Computed values

When a neutral Se vacancy (site 3 of 3) in triclinic SrAg2SiSSe3 (space group P1) (32-atom cell) is calculated with MN15, the calculated max. energy gap near EF is 3.251 eV and the calculated energy gap between occupied and unoccupied states is 3.251 eV.

We ran HSE06 hybrid DFT on monoclinic MgBe2S3 (space group Cc) and found that its calculated max. energy gap near EF is 4.131 eV and its calculated energy gap between occupied and unoccupied states is 4.131 eV.

When Sb incorporated on the Te sublattice in trigonal WMoSe3Te (space group P-3m1) (1 in 8) is calculated with MN15 (remark: doubtful: the run may have ended in a false, metastable or unconverged electronic or spin state), the calculated max. energy gap near EF is 0.765 eV, the calculated energy gap between occupied and unoccupied states is 0.000 eV, the net magnetic moment of the simulation cell (spin only) is 0.500 μB and the largest atomic spin magnetic moment is 0.107 μB.

We ran HSE06 hybrid DFT on neutral antisite Rb on the Cs sublattice (site 2 of 2) in monoclinic Cs2RbInI4 (space group P2/m) (32-atom cell) and found that its calculated max. energy gap near EF is 3.663 eV and its calculated energy gap between occupied and unoccupied states is 3.663 eV.

When Sb substituting for S (site 5 of 8) in MgCd4Zn3S8 (space group P3m1) (1 in 24) is calculated with HSE06 hybrid DFT (remark: doubtful: a hybrid seldom loses a moment, so this one has probably kept a false state from its start), the calculated max. energy gap near EF is 1.128 eV, the calculated energy gap between occupied and unoccupied states is 0.000 eV, the net magnetic moment of the simulation cell (spin only) is 0.000 μB and the largest atomic spin magnetic moment is 0.000 μB.

We ran r2SCAN+rVV10 on Ag substituting for Sn in ilmenite-type ZnSnO3 (space group R-3) (1 in 8) and found that its calculated max. energy gap near EF is 0.910 eV and its calculated energy gap between occupied and unoccupied states is 0.000 eV. When undoped ZnSnO3 (R-3) is measured, the band gap is 3.7 eV (powder, optical absorption).

When the neutral H interstitial in tetragonal GaAl6As7 (space group I-4m2) (28-atom cell) is calculated with DFT-LDA (remark: doubtful), the calculated max. energy gap near EF is 1.105 eV.

When a neutral Te vacancy in Pb4S3Te (space group Amm2) (32-atom cell) is calculated with HSE06 hybrid DFT, the calculated max. energy gap near EF is 0.256 eV and the calculated energy gap between occupied and unoccupied states is 0.256 eV.

We ran r2SCAN meta-GGA on Rb substituting for Cs (site 1 of 2) in Cs3RhF6 (space group R-3) (1 in 9) and found that its calculated max. energy gap near EF is 2.759 eV and its calculated energy gap between occupied and unoccupied states is 2.759 eV.

When a neutral Cr vacancy (site 2 of 2) in rhombohedral ScCr2AlS6 (space group R3) (30-atom cell) is calculated with HSE06 hybrid DFT, the calculated max. energy gap near EF is 1.048 eV, the calculated energy gap between occupied and unoccupied states is 0.000 eV, the net magnetic moment of the simulation cell (spin only) is 12 μB and the largest atomic spin magnetic moment is 3.066 μB.

When MgO2 (space group Pa-3) is calculated with PBEsol+SOC, the calculated max. energy gap near EF is 3.890 eV and the calculated energy gap between occupied and unoccupied states is 3.890 eV. In the lab, MgO2 (Pa-3) shows an optical gap of 4.41 eV (nanostructure, UV-Vis absorption).

When As incorporated on the vanadium sublattice (5-fold site) in triclinic vanadium pentoxide (V2O5) (space group P-1) (1 in 8) is calculated with HSE06 hybrid DFT, the calculated max. energy gap near EF is 2.884 eV and the calculated energy gap between occupied and unoccupied states is 2.884 eV. Measurements on undoped V2O5 (orthorhombic, Pmmn) find a band gap of 2.24 eV (semiconducting state, below transition temperature).

We ran GW (G₀W₀@r2SCAN) on La incorporated on the Sc sublattice in scandium aluminate perovskite (1 in 8) and found that its calculated max. energy gap near EF is 7.163 eV and its calculated energy gap between occupied and unoccupied states is 7.163 eV.

We ran DSH on a neutral F vacancy (next to 1 Al) in artroeite (H2PbAlO2F3) (36-atom cell) and found that its calculated max. energy gap near EF is 4.582 eV, its calculated energy gap between occupied and unoccupied states is 2.601 eV, its net magnetic moment of the simulation cell (spin only) is 1 μB and its largest atomic spin magnetic moment is 0.154 μB.

We ran r2SCAN meta-GGA on N incorporated on the O sublattice (site 2 of 4) in monoclinic BaPbZr2O6 (space group Cm) (1 in 24) and found that its calculated max. energy gap near EF is 2.386 eV and its calculated energy gap between occupied and unoccupied states is 1.069 eV.

We ran HSE06 hybrid DFT on a neutral P vacancy in monoclinic CaTiP2O8 (space group C2/m) (36-atom cell) and found that its calculated max. energy gap near EF is 3.143 eV, its calculated energy gap between occupied and unoccupied states is 3.143 eV, its net magnetic moment of the simulation cell (spin only) is 1 μB and its largest atomic spin magnetic moment is 0.314 μB.

We ran HSE06 hybrid DFT on a neutral Al vacancy (site 3 of 3) in monoclinic ScGa3Al3N7 (space group Cm) (42-atom cell) and found that its calculated max. energy gap near EF is 1.683 eV, its calculated energy gap between occupied and unoccupied states is 0.773 eV, its net magnetic moment of the simulation cell (spin only) is 3 μB and its largest atomic spin magnetic moment is 0.645 μB.

When S incorporated on the O sublattice (2-fold site) in orthorhombic BaVO3Cl (space group Pnma) (1 in 24) is calculated with HSE06 hybrid DFT, the calculated max. energy gap near EF is 2.941 eV and the calculated energy gap between occupied and unoccupied states is 2.941 eV.

We ran TASK on monoclinic Sn5O6 (space group P2_1/c) and found that its calculated max. energy gap near EF is 2.502 eV and its calculated energy gap between occupied and unoccupied states is 2.502 eV.

We ran DD-r2SCANH on As incorporated on the Nb sublattice in fergusonite lanthanum niobate (space group C2/c) (1 in 4) and found that its calculated max. energy gap near EF is 6.859 eV and its calculated energy gap between occupied and unoccupied states is 6.859 eV. Experiment gives LaNbO4 (C2/c) an optical gap of 4.35 eV (from a fit that allows for excitons, at an unstated temperature, by diffuse reflectance, on a powder).

We ran HSEsol on neutral antisite I on the Cl sublattice in triclinic NbSe2ICl (space group P-1) (30-atom cell) and found that its calculated max. energy gap near EF is 1.705 eV and its calculated energy gap between occupied and unoccupied states is 1.705 eV.

When a neutral Al vacancy (next to 2 As and 2 Sb) in orthorhombic In4Al4As3Sb5 (space group Fmm2) (32-atom cell) is calculated with HSE06 hybrid DFT, the calculated max. energy gap near EF is 0.654 eV and the calculated energy gap between occupied and unoccupied states is 0.000 eV.

When half-Heusler ScNiBi (space group F-43m) is calculated with HSE06 hybrid DFT, the calculated max. energy gap near EF is 0.274 eV and the calculated energy gap between occupied and unoccupied states is 0.274 eV.

When Dy incorporated on the Y sublattice in zircon-type yttrium orthovanadate (1 in 6) is calculated with HSE06 hybrid DFT (remark: doubtful), the calculated max. energy gap near EF is 4.306 eV. In experiments on undoped YVO4 (I41/amd), the band gap is 3.7 eV (phosphor host, Eu activated).